Calculated properties

LDA gives As substituting for Se in 2H-WSe2 (space group P63/mmc) (1 in 16) (remark: doubtful: it includes the strain energy of another functional's geometry) a substitutional energy of 1.49 eV. PBE+SOC predicts that the orthorhombic Nb1 W2(010) surface (space group No. 69) (thickness t = 11.4 Å) (remark: doubtful: it includes the strain energy of another functional's geometry) has a γ_surf of 2.93 J/m^2. GGA-PBEsol predicts that the tetragonal C1 Ge1 Si2(100) surface (space group No. 115) (thickness t = 8.7 Å) has a work function Φ of 4.47 eV. HSE03 predicts that an isolated sheet of S5 Sc6 Se3 Te1 (remark: doubtful) has an ionization potential (IP) of 6.64 eV. GGA-PBEsol gives C substituting for N (site 3 of 3) in HfZrTiN3 (space group C2) (1 in 15) an electronic density of states near the Fermi level (within about 0.4 eV) of 0.372 states/eV per atom. LDA gives the chalcopyrite-type CuPN2(110) surface (thickness t = 4.6 Å) an electron affinity of 4.39 eV. GGA-PBEsol gives the (110) surface of Mn (space group Fm-3m) (16.1 Å film) (remark: doubtful) an electronic density of states near the Fermi level (within about 0.2 eV) of 1.523 states/eV per atom. r²SCAN predicts that the anti-K2NiF4-type Ca4Bi2O(100) surface (thickness t = 9.4 Å) (remark: doubtful: it includes the strain energy of another functional's geometry) has a γ_surf of 0.89 J/m^2. When Ni0.5Pt0.5 (alloy, Fm-3m) is measured, the saturation moment per atom is 0.22 μB (average moment per atom). AM05 predicts that L10 NiPt (space group P4/mmm) has a net magnetic moment μ of 0.54 μB per atom. LDA predicts that a sheet of Hf3Se5Te has an ionization potential (IP) of 5.54 eV. PET-OMAD-S (machine-learned potential) predicts that the point defect S_{Sn}^0 (next to 6 S) in rhombohedral ordered SnS1.75Se0.25 (space group No. 160) (24 atoms per supercell, pure elements as reference) has an E_f of 2.69 eV. r²SCAN0 gives Hf substituting for Y (4-fold site) in LaY2LuO6 (space group P3m1) (1 in 6) a calculated gap between the highest occupied and lowest unoccupied levels of 0.000 eV. EAM (force field) predicts that monoclinic Fe3 Ni2 (space group No. 12) has a softest optical mode frequency at q = 0 (negative if unstable) of 93.92 cm^-1. r²SCAN+SOC gives the monoclinic Bi2 In2 Ni3(001) surface (space group No. 12) (thickness t = 15.7 Å) an electronic density of states near the Fermi level (within about 0.2 eV) of 0.512 states/eV per atom. GGA-PBEsol gives the (100) surface of Zn2SeTe (space group Pmn21) (8.3 Å film) a γ_surf of 0.29 J/m^2. HSE06@PBE predicts that GaAlPN (space group I212121) has a calculated bandgap energy of 2.61 eV. In the lab, Co2B (I4/mcm) shows a = 5.016, c = 4.221 Å (C16 type). GGA-PBEsol gives Co2B (space group I4/mcm) a lattice parameter a of 4.904 Å and a lattice constant c of 4.189 Å. r²SCAN gives monoclinic Al2 Ga4 N3 Sb3 (space group No. 6) an electronic density of states near the Fermi level (within about 0.4 eV) of 0.199 states/eV per atom. rVV10 predicts that the point defect V_{Te}^0 (site 2 of 4) in orthorhombic ordered W0.25Mo0.75Te2 (space group No. 44) (24-atom supercell) has an average outward breathing displacement of the defect's nearest neighbours of -0.087 Å and a largest displacement magnitude among host-lattice atoms of 0.104 Å. LDA predicts that an isolated sheet of tetragonal SnF4 (tin tetrafluoride) (space group No. 139) (4-layer) has an electron affinity of 7.57 eV. WC gives the tetragonal Au1 Hf2(110) surface (space group No. 139) (thickness t = 4.5 Å) (remark: doubtful: it includes the strain energy of another functional's geometry) a γ_surf of 2.01 J/m^2. When bulk InN (P63mc) is measured, the band gap is 0.7 eV (300 K, direct). HSE06 predicts that the wurtzite indium(III) nitride(10-10) surface (space group No. 186) (thickness t = 12.4 Å) has a calculated smallest valence-to-conduction band gap at the same k-point of 0.855 eV. LDA predicts that the point defect Pb_{Al}^0 in orthorhombic Al1 O6 Pb2 V1 (space group No. 38) (40-atom supercell) has an average outward breathing displacement of the defect's nearest neighbours of 0.133 Å and a largest displacement magnitude among host-lattice atoms of 0.178 Å. GGA-PBEsol predicts that the (010) surface of In3GaAs4 (space group Cm) (10.6 Å film) has an electron affinity of 4.17 eV.